Simulation summary

K2CdGeO4 (I-4) was studied in HSE06 hybrid DFT, where its calculated smallest direct gap equals 4.080 eV.
Within MACE-MPA-0 (machine-learned potential), CaY₂Pt₂Au (I4mm) is found to have a formation energy of -1.0 eV per atom.
Within DFT-LDA, Ca₂CdSO₆ (R3̄) is found to have a calculated smallest direct gap of 2.319 eV.
In experiments on NbN (δ, cubic, Fm-3m), the band gap is 0 eV (a metal, no gap). NbN (I4₁md) was studied in mBJ, where its calculated band gap equals 0.4 eV.
FrK₂F₃ (P3̄m1) (under uniaxial strain of +2.4% in the [0001] direction) was studied in HSE06 hybrid DFT (remark: without LO-TO splitting), where its highest zone-center phonon equals 264 cm⁻¹.
Experimentally, Zr2Au (I4/mmm) has a volume of 20.52 Å³/atom (diffraction). Zr2Au (C2/m) was studied in r2SCAN meta-GGA, where its volume equals 21 Å³ per atom.
Within HSE06 hybrid DFT, Zr8LiPdAg2 (I4/mmm) is found to have a volume of 21 Å³ per atom.
Within r2SCAN meta-GGA, Mg₂CdZnO₄ (P4̄m2) is found to have a formation energy of -2.1 eV per atom.
Within DFT (PBEsol), YZrBi (I4/mmm) (lattice fixed to that of ScZrBi) (remark: without LO-TO splitting) is found to have a highest zone-center phonon of 222 cm⁻¹.
InB₃AsPSb₂ (P1) was studied in r2SCAN meta-GGA, where its density equals 5.591 g/cm³, its mean distance to the nearest neighbour equals 2.152 Å, its lattice constant a equals 5.314 Å, its lattice constant b equals 5.335 Å, its lattice constant c equals 6.348 Å and its mean distance from P to its 3 nearest neighbours equals 2.028 Å.
cubic CsCdCl₃ was studied in r2SCAN meta-GGA, where its lowest optical phonon at the zone centre (negative if imaginary) equals 48.68 cm⁻¹.
ScInBiO2 (I4mm) was studied in OFR2, where its volume equals 18 Å³ per atom.